monoclinic GaNbO₃ (P2₁/c) by DFT-r2SCAN → atomic volume 13.2 A^3/atom
rhombohedral AlWN₃ (R3̄) by DFT-r2SCAN → atomic volume 10.2 A^3/atom
MgNb4Fe5Sb5 (I-4) by DFT-r2SCAN → atomic volume 17.9 A^3/atom
monoclinic Hf₂O₃Se (P2₁/m) by r2SCAN+rVV10 → atomic volume 17.7 A^3/atom
orthorhombic rubidium ferrite (Ima2) by r2SCAN+U → atomic volume 17.1 A^3/atom; vs measured: RbFeO2 (Pbca): volume = 16.86 Å³/atom (298 K, diffraction)
NiPd6Te (Fm-3m) by DFT-PBEsol → atomic volume 14.9 A^3/atom
trigonal NiCoMnMo₄B₇N₇S₈Cl₆ (P3) by r2SCAN+rVV10 → atomic volume 16.2 A^3/atom
monoclinic Li₆Ni₃Fe₅CrO₁₅ (C2/c) by r2SCAN+U → atomic volume 8.9 A^3/atom
tetragonal CoAsO₄ (I4₁md) by r2SCAN+U → atomic volume 8.9 A^3/atom
trigonal PdScAlTe₅ (P3m1), spin polarization neglected by r2SCAN+rVV10 → atomic volume 28.9 A^3/atom
triclinic VMoF₈ (P1̄) by r2SCAN+U+rVV10 → atomic volume 13.8 A^3/atom
hexagonal CoPd₅Ge₃ (P6̄2m) by DFT-r2SCAN → atomic volume 14.7 A^3/atom
ZnNi2ZrO5 (P21/c) by r2SCAN+U → atomic volume 10.6 A^3/atom
hexagonal YFe₄B (P6/mmm) by DFT-r2SCAN → atomic volume 13.1 A^3/atom
orthorhombic Ca₅Bi₆NiO₁₂Cl₆ (Amm2), spin polarization neglected by r2SCAN+rVV10 → atomic volume 18.0 A^3/atom
cubic Mn₃Rh₄Ge (Im3̄m) by r2SCAN+rVV10 → atomic volume 13.7 A^3/atom
Ti2AuGa (I4/mmm) by DFT-r2SCAN → atomic volume 16.3 A^3/atom
orthorhombic TbFe₄Si₂ (Pnnm) by DFT-r2SCAN → atomic volume 14.3 A^3/atom
triclinic Cu₂Mo₂O₅ (P1̄) by DFT-r2SCAN → atomic volume 12.0 A^3/atom
cubic lithium manganese oxide (P2₁3) by r2SCAN+U → atomic volume 10.0 A^3/atom; vs measured: LiMn2O4 (Fd-3m): volume = 9.92 Å³/atom (diffraction)
MgHgGe (Pnma) by r2SCAN+rVV10 → atomic volume 20.8 A^3/atom
monoclinic GaRuNbO₆ (P2₁/c), spin polarization neglected by DFT-r2SCAN → atomic volume 10.8 A^3/atom
Ca2MgP2 (Cmc21) by DFT-r2SCAN → atomic volume 23.6 A^3/atom
tetragonal Ti₂Mo₃Al₅ (I4̄) by DFT-r2SCAN → atomic volume 15.4 A^3/atom